First-principles data

When MgZnGe2As4 (P2221) is calculated with DD-RSH-CAM with spin-orbit coupling, the calculated E_gap is 1.25 eV.
When a (110)-oriented Ag3Ge2Si3P6 surface (I-43m) is calculated with r²SCAN+rVV10, the surface energy per unit area is 1.25 J/m2.
We ran r²SCAN+DMFT at 600 K on Ba2Sr2NiCrOs2O12 (R-3m) (double counting: following, bands: r2scan, kelvin: 600) and found that its change in resistivity ρ on lowering the assumed scattering rate from Γ to Γ/10 is 76 %.
When LaThAs2 (P4/mmm) (spin-orbit: if heavy) is calculated with the Boltzmann equation for a metal (on r²SCAN's electron-phonon coupling, with PBEsol's spin-orbit correction), the intrinsic (phonon-limited) resistivity ρe-ph at room temperature (r²SCAN plus SOC correction, if any) is 18.75 μΩ·cm, the r2SCAN electron-phonon resistivity at room temperature in the lowest-resistivity direction, including any SOC correction is 18.53 μΩ·cm, the r2SCAN electrical resistivity anisotropy ratio (max/min, including any SOC correction) is 1.02, the electron mean free path λ at room temperature (r2SCAN, with any SOC correction) is 10.8 nm, the Drude scattering time τ at room temperature is 15.0 fs and the r2SCAN square-wire resistivity ρ (w = 8 nm, T = 300 K, any SOC correction included) is 33.8 μΩ·cm.
In experiments on Fe2TiO5 (pseudobrookite, Cmcm), the refractive index is 2.39 (at 589 nm). We ran HSE06, on the structure from r²SCAN+U, of the electrons alone, at long wavelengths on ferric titanate (Fe2TiO5) (C2/c) and found that its real part of the refractive index is 2.421 and its linear birefringence is 0.128.
When Ti3BeB5 (R32) is calculated with PBEsol, the electron-phonon resistivity at room temperature along the direction of highest conductivity is 6.22 μΩ·cm, the resistivity anisotropy ρ_max/ρ_min is 1.16, the resistivity due to phonon scattering at 77 K, calculated with Ziman's formula is 0.19 μΩ·cm, the phonon-limited TCR at room temperature is 0.538 % per K, the Drude scattering time τ at room temperature is 29.9 fs and the Drude plasma frequency ωp from PBEsol is 5.01 eV.
When PbSn9O20 (P2/m) is calculated with r²SCAN+rVV10, the cell volume per atom is 12.2 Å3/atom.
When KVTeO6 (Cc) (temperature: 300) is calculated with HSE06, the maximum directional lattice thermal conductivity κ_lat at room temperature (BTE with HSE06 force constants) is 1.54 W/mK, the average lattice thermal conductivity without isotope scattering at room temperature from the Boltzmann transport equation using HSE06 is 1.40 W/mK, the fractional four-phonon scattering rate Γ4/Γ_tot of heat-carrying phonons at room temperature from the HSE06 Boltzmann transport equation (BTE) is 15.9 %, the phonon mean free path at 50% cumulative lattice thermal conductivity at room temperature (BTE, HSE06) is 1.4 nm, the lattice thermal conductivity along the a axis at room temperature from the Boltzmann transport equation with HSE06 is 1.27 W/mK and the lattice contribution to the thermal conductivity along b at room temperature (Boltzmann transport, HSE06 hybrid functional) is 1.38 W/mK.
We ran HSE06 on GdLuO3 (Ibca) and found that its calculated minimum direct band gap is 5.11 eV and its calculated band gap including spin-orbit coupling is 5.00 eV.
Experimentally, Cu3Sb (phase not stated) has a formation enthalpy of -2.5 kcal/mol (298 K). We ran r2SCAN on Cu3Sb (Fm-3m) and found that its enthalpy of formation is 0.21 eV/atom.
When ordered InSb0.5P0.5 (I-42d) (temperature: 300) is calculated with r2SCAN, the κL along the highest-κ direction at room temperature (r2SCAN, BTE) is 14.08 W/mK, the directionally averaged lattice thermal conductivity κl at room temperature for a monoisotopic composition (Peierls–Boltzmann equation, r2SCAN) is 13.91 W/mK, the 4-phonon to total scattering rate ratio τ_4ph⁻¹/τ_tot⁻¹ for heat-carrying modes at room temperature (r2SCAN) is 15 %, the MFP below which phonons contribute 50% of κ_lat at room temperature (r²SCAN, BTE) is 400.1 nm, the BTE-calculated LTC along the a axis at room temperature using r2SCAN is 14.08 W/mK and the lattice thermal cond. κ_latt ∥ b (T = 300 K, r2SCAN, Boltzmann eq.) is 14.08 W/mK.
When Mg3Si5As6 (R3) is calculated with r²SCANh, the low-frequency dielectric constant is 10.4.
We ran r2SCAN on gallium monoxide (GaO) (Imm2) and found that its mass per unit volume is 4.65 g/cc, its signed distance to the hull of all other phases (positive above) is 37 meV atom⁻¹ and its cohesive energy Ec is 4.57 eV/atom.
We ran r²SCAN, harmonic on SrLu3AlSiO9 (P21/c) and found that its lowest optical phonon frequency ω_opt(Γ) in r2SCAN (< 0 if imaginary) is 52 cm^-1, its ω_max(Γ) (r2SCAN, no LO-TO splitting) is 1009 cm^-1, its lowest wavenumber of the cell-doubling phonons calculated with r2SCAN (negative if imaginary) is 41 cm^-1, its r²SCAN minimum phonon frequency (negative if imaginary, otherwise set to 0) is 0 cm^-1, its highest frequency in the r²SCAN phonon dispersion is 1024 cm^-1 and its average phonon frequency (r2SCAN) is 382 cm^-1.
When NaBa2La2AsS4 (C2/m) (carriers: holes) is calculated with HSE06 with spin-orbit coupling where it matters, at 300 K, the density of states effective mass of holes calculated with the HSE06 hybrid functional is 1.93 m0.
In the lab, Ba2NiTeO6 (12-layer polytype, R-3m) shows a bulk modulus of 102 GPa (powder, synchrotron XRD in diamond anvil cell). We ran r²SCAN+U on Ba2NiTeO6 (Fm-3m) and found that its incompressibility is 135 GPa.
We ran r2SCAN on a (111)-oriented RhCuAl2 surface (Fm-3m) and found that its surface energy per unit area is 1.58 J/m2.
When Sr2CuNb5O10 (Pma2) is calculated with HSE06, the calculated E_gap is 1.62 eV.
We ran r2SCAN on NaGdMnTiO6 (Pc) and found that its cell volume per atom is 10.6 Å3/atom.
We ran r2SCAN on La3Cu3Bi4 (I-43d) (temperature: 300) and found that its κL along the highest-κ direction at room temperature (r2SCAN, BTE) is 2.19 W/mK, its directionally averaged lattice thermal conductivity κl at room temperature for a monoisotopic composition (Peierls–Boltzmann equation, r2SCAN) is 2.38 W/mK, its relative weight of four-phonon processes in the scattering of heat-conducting phonons at room temperature (r2SCAN Boltzmann transport) is 5.7 %, its MFP below which phonons contribute 50% of κ_lat at room temperature (r²SCAN, BTE) is 24.7 nm, its BTE-calculated LTC along the a axis at room temperature using r2SCAN is 2.19 W/mK and its lattice thermal cond. κ_latt ∥ b (T = 300 K, r2SCAN, Boltzmann eq.) is 2.19 W/mK.
We ran r²SCAN+rVV10 on ordered Cs0.5K0.5SnSb (P3m1) and found that its enthalpy of formation is -0.44 eV/atom.
We ran r²SCAN+rVV10 on BeGeAs2 (I-42d) and found that its mass per unit volume is 4.91 g/cc, its signed distance to the hull of all other phases (positive above) is -66 meV atom⁻¹ and its cohesive energy Ec is 3.76 eV/atom.
When NaCu2VO4 (Pmn21) (temperature: 300) is calculated with Boltzmann equation in r²SCAN+U, the mean relative phonon linewidth at room temperature (BTE, r2SCAN+U) is 9.07 %.
When a (10-11)-oriented AlSnAsO6 surface (P312) is calculated with r2SCAN (remark: may be polar), the surface energy per unit area is 1.54 J/m2.
When Hg2GeSe4 (I-4) is measured, the band gap is 1.17 eV (powder, UV-vis diffuse reflectance). We ran DD-RSH-CAM with spin-orbit coupling on Hg2GeSe4 (Pc) and found that its calculated E_gap is 1.37 eV.
Experiment gives Te2O5 (P21) a volume of 13.85 Å³/atom (diffraction). When ditellurium pentoxide (Te2O5) (Pna21) is calculated with HSE06, the cell volume per atom is 14.5 Å3/atom.
When CuHgO2 (C2/m) (temperature: 300, grain: 50) is calculated with Boltzmann equation in PET-OMat, on a structure that the potential relaxed and DFT didn't, the orientationally averaged lattice thermal conductivity κ_lat with grain-boundary scattering (d = 50 nm, T = 300 K, ML potential, BTE) is 6.13 W/mK.
When WO3 (P21/c) (temperature: 900, bands: hse06, carriers: electrons, doping: 19) is calculated with strained cells' stresses (r²SCAN+U), the longitudinal modulus M passed to AMSET is 115 GPa.
When Cs4TiSiAs4 (I222) (temperature: 300) is calculated with derived from AMSET without the carriers' screening of phonons (r²SCAN's bands fitted to HSE06's, with spin-orbit coupling), and from the phonons' Boltzmann equation (r²SCAN), the maximum p-type thermoelectric figure of merit at 900 K (κL scaled from 300 K) is 0.81.
When Ca5As3 (P63/mcm) is calculated with r2SCAN, the width of the energy window where the principal components of Re ε differ in sign is 0.00 eV, the chroma √(a*² + b*²) is 9, the L* is 64, the colour coordinate a* is 2, the CIE b* is -9 and the total solar absorptance of a smooth, flat surface is 68 %.
We ran r2SCAN on the (11-1) face of yttrium titanium tantalate (YTiTaO6) (P2/m) and found that its surface energy per unit area is 0.89 J/m2.
When Cu15Zn8GeS24 (P3m1) is calculated with r2SCAN, the magnetic moment per atom is 0.00 Bohr magnetons per atom.